Computed values

cubic SrTiO3
functional: BEEF-vdW
remark: without LO-TO splitting
highest zone-center phonon: 504 cm⁻¹
expt.: highest zone-centre phonon = 546 cm⁻¹ (cubic perovskite, earlier experimental reports)

rock-salt SrO
functional: optB86b-vdW
remark: without LO-TO splitting
highest zone-center phonon: 211 cm⁻¹
expt.: highest zone-centre phonon = 224.2 cm⁻¹ (TO mode)

Li3NiCoMnO6 (C2, No. 5)
functional: r2SCANh
remark: without LO-TO splitting
highest zone-center phonon: 631 cm⁻¹

rock-salt LaS (Fm-3m, No. 225)
functional: r2SCAN+rVV10, harmonic
remark: without LO-TO splitting
highest zone-center phonon: 264 cm⁻¹

rhombohedral CuFeO2
functional: r2SCAN
remark: without LO-TO splitting
highest zone-center phonon: 675 cm⁻¹
expt.: highest zone-centre phonon = 692 cm⁻¹ (delafossite 3R rhombohedral, single crystal, 300 K, polarized micro-Raman)

zinc-blende CuCl (F-43m, No. 216)
functional: r2SCAN
remark: without LO-TO splitting
highest zone-center phonon: 156 cm⁻¹
expt.: highest zone-centre phonon = 166 cm⁻¹ (4.2 K, inelastic neutron scattering)

monoclinic GaTe (C2/m, No. 12)
functional: PET-OMAD, harmonic, on a structure that the potential relaxed and DFT didn't
remark: without LO-TO splitting
highest zone-center phonon: 274 cm⁻¹
expt.: highest zone-centre phonon = 283 cm⁻¹ (monoclinic layered, single crystal, 300 K, micro-Raman)

2H-SnS2 (P-3m1, No. 164)
functional: PBE+D3
remark: without LO-TO splitting
highest zone-center phonon: 333 cm⁻¹
expt.: highest zone-centre phonon = 339 cm⁻¹ (single crystal, room-temperature far-infrared reflectivity)

rock-salt NbC (Fm-3m, No. 225)
functional: LAK
remark: without LO-TO splitting
highest zone-center phonon: 502 cm⁻¹
expt.: zone-centre TO phonon = 17 THz (zone-centre optical mode, TO and LO not distinguished)

TlCl (Pm-3m)
functional: SCAN
remark: without LO-TO splitting
highest zone-center phonon: 48 cm⁻¹
expt.: zone-centre TO phonon = 63 cm⁻¹ (infrared reflectivity oscillator fit)

wulfenite (PbMoO4)
functional: r2SCAN0
remark: without LO-TO splitting
highest zone-center phonon: 937 cm⁻¹
expt.: highest zone-centre phonon = 876 cm⁻¹ (tetragonal wulfenite, powder, Raman spectroscopy)